Ga<sub>4</sub>NPAs<sub>2</sub> (space group #115) | r2SCAN meta-GGA (remark: without LO-TO splitting) | highest zone-center phonon 454 cm-1
Cs<sub>2</sub>CaCdP<sub>2</sub> (space group #115) | N12 | elastic constant C33 16.88 GPa | elastic constant C44 11.32 GPa | Poisson's ratio (Hill average) 0.198 | longitudinal speed of sound in a polycrystal 2.951 km/s | transverse speed of sound in a polycrystal 1.811 km/s | elastic Debye temperature 189.8 K
N (elemental nitrogen) (space group #15), at 4 GPa | PBEsol+D3(BJ) | volume 14 Å³/atom
BaLaNaS<sub>3</sub> (space group #63) | PET-OMat-S (machine-learned potential) | volume 28 Å³/atom
Sr2Ni2Ru2Si3Ge (space group C2) | PET-OMat-S (machine-learned potential) | volume 18 Å³/atom
TiAu<sub>4</sub> (space group #87) | r2SCAN meta-GGA | lattice constant a 6.533 Å | lattice constant c 3.972 Å | density 16.37 g/cm³ | mean distance to the nearest neighbour 2.807 Å | shortest distance from Au to its first shell of neighbours 2.798 Å | longest distance from Au to its first shell of neighbours 3.034 Å [experiment: a = 6.46, c = 3.976 Å (X-ray diffraction)]
α-rhombohedral elemental boron, -2.4% biaxial strain in the (0001) plane | DFT (PBEsol) | lowest optical phonon at the zone centre (negative if imaginary) 488.7 cm⁻¹
Ti<sub>3</sub>Rh<sub>2</sub>Ag (space group #123) | DFT (PBEsol) | spin polarisation near the Fermi level 2.24 % | shear modulus (Hill average) 43.98 GPa | Young's modulus (Hill average) 121.1 GPa | elastic constant C11 228.4 GPa | elastic constant C12 109.9 GPa | elastic constant C13 153.0 GPa
CaMgS2O8 (space group R-3) | r2SCAN meta-GGA | formation energy -2.2 eV/atom
GeSnS<sub>3</sub>Te (space group #156), -1% biaxial strain in the (0001) plane | HSE06+D3(BJ) | density of states within about 0.2 eV of the Fermi level 0.214 states/eV per atom | energy relative to the unstrained cell 1.716 meV/atom | mean in-plane stress, positive in tension -1.293 GPa
Sr2MnZnO2Se2 (space group Cm) | HSE06 hybrid DFT | formation energy -2.0 eV/atom
HfTi2 (space group P-6m2) | r2SCAN meta-GGA | resistivity times mean free path, ρλ (in the basal plane) 15.03 10⁻¹⁶ Ω m² | resistivity times mean free path, ρλ (along c) 14.71 10⁻¹⁶ Ω m²